With DFT (PBE), we obtain for Al2SbAs (P3m1) (remark: doubtful: the gap is so narrow that the bands may be inverted) a hole eff. mass (directional harmonic avg.) of 0.207 m₀.
Calculations on Li4ZrS3O (Cmc2_1) (+0.8% uniaxial strain parallel to [100]) with DFT (PBE) yield a V/N of 17.8 Å3/atom.
Calculations on tolbachite (CuCl2) with DFT (PBEsol) yield a net magnetic moment μ of 0.00 μ_B/atom.
Experimentally, Fe0.5Ni0.5 (alloy, Fm-3m) has a saturation moment per atom of 1.56 μB (single crystal, 300 K, disordered, volume magnetization). Calculations on FeNi (Pm-3m) with r2SCAN meta-GGA yield a net magnetic moment μ of 1.87 μ_B/atom.
With DFT (PBE), we obtain for La5Ge3 (P6_3/mcm) (remark: doubtful: it includes the strain energy of another functional's geometry) a ΔHf of -0.67 eV atom⁻¹.
In the lab, Al2Au (Fm-3m) shows a volume of 18.00 Å³/atom (diffraction). Calculations on purple plague (Al2Au) (Fm-3m) with DFT-LDA yield a V/N of 17.6 Å3/atom.
Experimentally, unstrained CaF2 (fluorite, Fm-3m) has a smallest direct gap of 11.7 eV (single crystal, Γ15-Γ1 interband transition, above exciton peak, reflection spectra). With HSE06@PBE, we obtain for alpha-CaF2 (+1% (001) biaxial strain) a theoretical Eg^dir of 9.319 eV.
With RPBE, we obtain for PtPdNi2Si4 (Pm) (+0.75% uniaxial strain parallel to [010]) a V/N of 14.1 Å3/atom.
Experimentally, unstrained Ca2Si (Pnma) has a band gap of 0.9 eV (298 K). Calculations on orthorhombic Ca2Si (Pnma) (+3.6% shear strain between [100] and [010]) with HSE06@PBE yield a theoretical Eg^dir of 0.674 eV.
With DFT (PBEsol), we obtain for ScTaO4 (Pc) ((010) plane strained biaxially by +2%, remaining dimensions unchanged) a theoretical Eg^dir of 2.990 eV.
Calculations on AgLiCu2Te2 (P-3m1) (lattice fixed to that of NaLiCu2Te2) with DFT-LDA yield a DOS within ~0.2 eV of EF of 0.136 states/eV per atom.
Calculations on double perovskite Cs2AgInF6 with r2SCAN meta-GGA yield a V/N of 18.6 Å3/atom.
Calculations on ZnGaPS (R3m) with DFT (PBEsol) yield an a-axis length of 3.818 Å, a lattice parameter c of 18.74 Å, a volumetric mass density of 4.171 g/cm3 and a mean NN distance of 2.331 Å.
With PET-OMat-S (machine-learned potential), we obtain for TiZr3N4 (Cmmm) a ΔHf of -1.77 eV atom⁻¹.
Calculations on Hg2Fe2Nb2O9 (P-3c1) with r2SCAN meta-GGA yield a largest local magnetic moment (spin contribution) of 4.080 μB.
As measured, unstrained WO2 (P21/c) has a volume of 11.09 Å³/atom (diffraction). Calculations on rutile WO2 (-0.8% (001) biaxial strain) with PET-MAD-S 1.6 (machine-learned potential) yield a V/N of 10.9 Å3/atom.